At the PBEsol, harmonic level, CaCO3 (R32, no. 155) shows a lowest optical phonon at Γ (negative if imaginary) by PBEsol of 97 cm⁻¹, a highest phonon at Γ without the LO shift by PBEsol of 1398 cm⁻¹, a lowest phonon among the waves that double the cell (negative if imaginary) by PBEsol of -15 cm⁻¹, a most imaginary phonon (negative, or 0 if there is none) by PBEsol of -31 cm⁻¹ and a top of the phonon spectrum by PBEsol of 1539 cm⁻¹. Experiment gives CaCO3 (Pnma) a highest zone-centre phonon of 1575 cm⁻¹ (298 K, Raman spectroscopy).

According to PBEsol, harmonic, YSc2UO6 (Pmc21, no. 26) has a lowest optical phonon at Γ (negative if imaginary) by PBEsol of 66 cm⁻¹, a highest phonon at Γ without the LO shift by PBEsol of 571 cm⁻¹, a lowest phonon among the waves that double the cell (negative if imaginary) by PBEsol of 44 cm⁻¹, a most imaginary phonon (negative, or 0 if there is none) by PBEsol of 0 cm⁻¹, a top of the phonon spectrum by PBEsol of 577 cm⁻¹ and a mean phonon frequency by PBEsol of 302 cm⁻¹.

At the PBEsol, harmonic level, La5Sb3 (P63/mcm, no. 193) shows a lowest optical phonon at Γ (negative if imaginary) by PBEsol of 53 cm⁻¹, a highest phonon at Γ without the LO shift by PBEsol of 149 cm⁻¹, a lowest phonon among the waves that double the cell (negative if imaginary) by PBEsol of 34 cm⁻¹, a most imaginary phonon (negative, or 0 if there is none) by PBEsol of 0 cm⁻¹, a top of the phonon spectrum by PBEsol of 150 cm⁻¹ and a mean phonon frequency by PBEsol of 97 cm⁻¹.

At the PBEsol, harmonic level, CsCuMoSe4 (I-4) (element: Cs) shows a lowest optical phonon at Γ (negative if imaginary) by PBEsol of 46 cm⁻¹, a highest phonon at Γ without the LO shift by PBEsol of 344 cm⁻¹, a lowest phonon among the waves that double the cell (negative if imaginary) by PBEsol of 27 cm⁻¹, a most imaginary phonon (negative, or 0 if there is none) by PBEsol of 0 cm⁻¹, a top of the phonon spectrum by PBEsol of 353 cm⁻¹ and a mean phonon frequency by PBEsol of 142 cm⁻¹.

At the PBEsol, harmonic level, KNi2S3 (R-3m) (element: Ni) shows a lowest optical phonon at Γ (negative if imaginary) by PBEsol of 56 cm⁻¹, a highest phonon at Γ without the LO shift by PBEsol of 383 cm⁻¹, a lowest phonon among the waves that double the cell (negative if imaginary) by PBEsol of 23 cm⁻¹, a most imaginary phonon (negative, or 0 if there is none) by PBEsol of 0 cm⁻¹, a top of the phonon spectrum by PBEsol of 383 cm⁻¹ and a mean phonon frequency by PBEsol of 226 cm⁻¹.

At the PBEsol, harmonic level, Na2AgSbS4 (I-4, no. 82) shows a lowest optical phonon at Γ (negative if imaginary) by PBEsol of 38 cm⁻¹, a highest phonon at Γ without the LO shift by PBEsol of 357 cm⁻¹, a lowest phonon among the waves that double the cell (negative if imaginary) by PBEsol of -12 cm⁻¹, a most imaginary phonon (negative, or 0 if there is none) by PBEsol of -18 cm⁻¹ and a top of the phonon spectrum by PBEsol of 374 cm⁻¹.

At the PBEsol, harmonic level, Ra2AcNbO6 (C2/m, no. 12) shows a lowest optical phonon at Γ (negative if imaginary) by PBEsol of 56 cm⁻¹, a highest phonon at Γ without the LO shift by PBEsol of 741 cm⁻¹, a lowest phonon among the waves that double the cell (negative if imaginary) by PBEsol of 19 cm⁻¹, a most imaginary phonon (negative, or 0 if there is none) by PBEsol of 0 cm⁻¹, a top of the phonon spectrum by PBEsol of 743 cm⁻¹ and a mean phonon frequency by PBEsol of 242 cm⁻¹.

According to PBEsol, harmonic, Li7P5 (I-42m, no. 121) has a lowest optical phonon at Γ (negative if imaginary) by PBEsol of 153 cm⁻¹, a highest phonon at Γ without the LO shift by PBEsol of 494 cm⁻¹, a lowest phonon among the waves that double the cell (negative if imaginary) by PBEsol of 89 cm⁻¹, a most imaginary phonon (negative, or 0 if there is none) by PBEsol of 0 cm⁻¹, a top of the phonon spectrum by PBEsol of 496 cm⁻¹ and a mean phonon frequency by PBEsol of 301 cm⁻¹.